{"formula": "monoclinic Li2C2O4 (lithium oxalate)", "sg": "P2_1/c, No. 14", "xc": "r²SCAN+rVV10", "E_f [eV per atom]": -1.74, "lab value": "formation enthalpy -1375 kJ/mol (powder, 298.15 K, solution calorimetry)"}
{"formula": "trigonal RbAlMo2O8 (rubidium aluminum molybdate)", "sg": "P-3m1, No. 164", "xc": "r2SCAN", "modulus of rigidity [GPa]": 29, "Young modulus [GPa]": 70}
{"formula": "rhombohedral Sn3Ru4Mg", "sg": "R-3m, No. 166", "xc": "r2SCAN", "cell volume per atom [Å3/atom]": 16.0}
{"formula": "YBr3", "sg": "R-3", "xc": "r²SCAN+rVV10", "E_f [eV per atom]": -2.13, "lab value": "formation enthalpy -845.6 kJ/mol, or -2.191 eV/atom (298 K, solution calorimetry in 4 N HX)"}
{"formula": "orthorhombic barium cerate", "sg": "Pnma, No. 62", "case": "spin-paired calculation", "xc": "r2SCAN", "modulus of rigidity [GPa]": 50.8, "Young modulus [GPa]": 134}
{"formula": "Li7N2F", "sg": "R-3m", "xc": "HSE06", "calculated minimum vertical gap between the valence and conduction bands [eV]": 1.94, "ρ_calc [g/cm3]": 1.55}
{"formula": "α-Sr2CrO4", "sg": "I4/mmm", "xc": "r²SCAN+U", "cell volume per atom [Å3/atom]": 13.1, "lab value": "Sr2CrO4 (Pna21): volume 14.80 Å³/atom (diffraction)"}
{"formula": "double perovskite strontium copper tellurate", "xc": "r²SCAN+rVV10", "E_f [eV per atom]": -2.10}
{"formula": "cubic Tl3Hg3Ca2", "sg": "Pn-3m, No. 224", "xc": "r2SCAN", "E_f [eV per atom]": -0.33}
{"formula": "tetragonal BeLiBN2", "sg": "P-42_1m, No. 113", "xc": "PBE", "cell volume per atom [Å3/atom]": 9.0}
{"formula": "orthorhombic NaMnF3 (sodium manganese trifluoride)", "sg": "Pnma, No. 62", "xc": "HSE06", "maximum on-site magnetic moment [Bohr magnetons]": 4.26, "μ_0M [T]": 0.00, "lowest energy among non-FM spin configurations, referenced to FM [meV per magnetic atom]": -25}
{"formula": "monoclinic Pb2Na2Se3", "sg": "C2/c, No. 15", "xc": "r²SCAN+rVV10", "ρ_calc [g/cm3]": 5.57, "signed distance to the hull of all other phases (positive above) [meV/atom]": 62, "cohesive energy [eV per atom]": 3.23}
{"formula": "tetragonal Sn2NaI5", "sg": "I4/mcm, No. 140", "xc": "r²SCAN+rVV10", "ρ_calc [g/cm3]": 5.12, "signed distance to the hull of all other phases (positive above) [meV/atom]": 57, "cohesive energy [eV per atom]": 2.62}
{"formula": "rhombohedral YLiS2", "sg": "R-3m, No. 166", "xc": "HSE06", "E_f [eV per atom]": -2.05}
{"formula": "trigonal Bi2Pb2Te5", "sg": "P-3m1, No. 164", "xc": "r²SCAN+rVV10", "ρ_calc [g/cm3]": 7.70, "cohesive energy [eV per atom]": 2.95, "density of states at the Fermi level [per eV per atom]": 0.07, "lab value": "Bi2Pb2Te5 (Pb2Bi2Se5 type, P-3m1): density 8.1 g/cm³ (film, from lattice parameters, electron diffraction)"}
{"formula": "monoclinic ReLi5O6", "sg": "C2/m, No. 12", "xc": "r2SCAN", "total magnetic moment per atom [μB/atom]": 0.00}